DFT results

## Ni7Al3 intermetallic (C2/m), neutral Al vacancy (next to 2 Al and 10 Ni), 30-atom cell
r2SCAN+rVV10 results
near-Fermi-level density of states (DOS, window half-width ≈ 0.4 eV): 0.868 states/eV per atom

## Sc4Rh2CuZn intermetallic (R-3m), (10-10) surface plane, 5.3 Å film
WC results
remark: doubtful: it includes the strain energy of another functional's geometry
surface energy: 1.8 J/m^2

## GeMgP2 (P-4m2), neutral Mg vacancy, 32-atom cell, from the pure elements
PBEsol results
E_form: 2.4 eV

## CoPtNiAl (R3m), (11-20) surface, 6.7 Å film
PBEsol results
surface energy: 1.9 J/m^2

## Sc2SnAs (R-3m)
r2SCAN results
lattice parameter a: 3.782 Å
c-axis lattice parameter: 22.02 Å

## tetragonal Heusler CoRh2Sb
r2SCAN results
near-Fermi-level density of states (DOS, window half-width ≈ 0.2 eV): 0.307 states/eV per atom
⟨vF⟩: 6.421 10⁵ m/s
degree of spin polarisation around EF: 4.37 %
largest local magnetic moment (spin contribution): 1.973 μ_B
experiment: ordered moment = 1.95 μB (single crystal, for Co, 25 K, XMCD sum rules)

## niobium aluminum carbide (Nb3Al2C) (P4132), Ca dopant on a Nb site, 1 in 12
r2SCAN results
lattice parameter a: 7.156 Å
average of the 2 shortest interatomic distances from the doping site: 2.378 Å
relative change in mean atomic volume: 2.583 %

## Pt2NiCu9 (P-3m1), Pd substituting for Pt, 1 in 6
PBEsol results
lattice parameter a: 5.135 Å
c-axis lattice parameter: 6.262 Å
average of the 12 shortest interatomic distances from the doping site: 2.575 Å
relative change in mean atomic volume: -0.145 %

## sodium silver thallium selenide (NaAg2TlSe2) (P-3m1), As dopant on a Se site, 1 in 18
PBEsol results
remark: doubtful
substitutional energy: 1.1 eV

## Fe2Co2Al intermetallic (R-3m), (0001) surface plane, 8.3 Å film
TASK results
net magnetization: 1.7 Bohr magnetons per atom

## hafnium niobium vanadium nitride (Hf2NbVN4) (Cm), (010) surface plane, 7.8 Å film
HSE06 results
remark: doubtful: it includes the strain energy of another functional's geometry
surface energy: 2.7 J/m^2

## BaIrPdIn2 intermetallic (P4/nmm), (100) surface plane, 7.0 Å film
LDA results
calculated bandgap energy: 0.0 eV

## B2Cu2SSe3 (C2), Zn dopant on a Cu site, 1 in 8
r2SCAN results
lattice parameter a: 10.70 Å
b lattice parameter: 5.294 Å
c-axis lattice parameter: 5.204 Å
average of the 4 shortest interatomic distances from the doping site: 2.405 Å
relative change in mean atomic volume: 0.874 %

## TiMo2 intermetallic (P-3m1), (0001) surface plane, 8.3 Å film
LDA results
remark: doubtful: it includes the strain energy of another functional's geometry
surface energy: 3.6 J/m^2

## O2Si (P212121)
HSEsol results
calculated largest Eg near the Fermi energy: 7.442 eV
calculated HOMO-LUMO gap: 7.442 eV
experiment: O2Si (amorphous, fused silica): band gap = 9.0 eV (298 K)

## AlCTa2 MAX phase
LDA results
near-Fermi-level density of states (DOS, window half-width ≈ 0.4 eV): 0.316 states/eV per atom